DFT results

crystal  symmetry  system  method  result  expt.
monoclinic LiAuS2(100) slab  C2/m  13.4 Å film  SCAN  electron affinity 5.4 eV  -
orthorhombic Pd4Au3(110) slab  Immm  11.4 Å film  PET-MAD-S 1.6 (machine-learned potential)  surface energy 1.3 J/m2  -
MgSc4RuGa2  R-3m  neutral Sc vacancy (14-fold site), 32-atom cell, from the pure elements  DFT (PBEsol)  defect formation energy 2.7 eV  -
trigonal Hf3Zr2S6Se4  P3m1  La replacing Zr (next to 6 S), 1 in 6  r²SCAN+D3(BJ)  substitution energy 0.9 eV  -
Hf2Zr2NbN5  I4mm  (110) surface, 6.7 Å film  DFT (r2SCAN)  density of states within about 0.2 eV of the Fermi level 0.281 states/eV per atom  -
rhombohedral PtPd3Bi8  R-3  neutral Pt-on-Bi antisite (next to 1 Bi and 3 Pd), 24-atom cell, from the pure elements  DFT (r2SCAN)  defect formation energy 1.1 eV  -
trigonal Cr3NbTi2N6  P3m1  neutral Cr vacancy (site 2 of 3), 48-atom cell  HISS  net spin moment of the cell 28.97 μB; largest spin moment on one atom 2.647 μB  -
monoclinic CoCu2Al4  C2/m  -  HISS  density of states within about 0.2 eV of the Fermi level 0.286 states/eV per atom  -
BaMg11Zn  P-1  neutral Mg vacancy (next to 2 Ba, 9 Mg and 1 Zn), 26-atom cell  DFT (PBEsol)  density of states within about 0.4 eV of the Fermi level 0.497 states/eV per atom  -
inverse Heusler Fe2CoGe  -  -  DFT (r2SCAN)  lattice constant a 5.693 Å  a = 5.78 Å (polycrystal, 295 K, X-ray diffraction)
tetragonal Pt17AuAg9  I4mm  -  DFT (r2SCAN)  lattice constant a 8.286 Å; lattice constant c 12.54 Å  -
rhombohedral Mg2FeCo3  R-3m  neutral Co-on-Fe antisite, 24-atom cell, from the pure elements  DFT (PBEsol)  defect formation energy -0.1 eV  -
orthorhombic Pt4NiCo5  Cmmm  -  r²SCAN+rVV10  density of states within about 0.4 eV of the Fermi level 0.813 states/eV per atom; spin polarisation near the Fermi level -61.75 %; largest spin moment on one atom 2.140 μB  -
Mg4ZnSTe4  P1  -  hybrid DFT (HSE06)  energy of formation -1.0 eV/atom  -
WPt2  Immm  Na substituting for W, 1 in 9  r²SCAN+D3(BJ)  density of states within about 0.4 eV of the Fermi level 0.497 states/eV per atom  -
hexagonal NiSn3(0001) slab  P6_3/m  5.9 Å film  hybrid DFT (HSE06)  work function 4.5 eV  -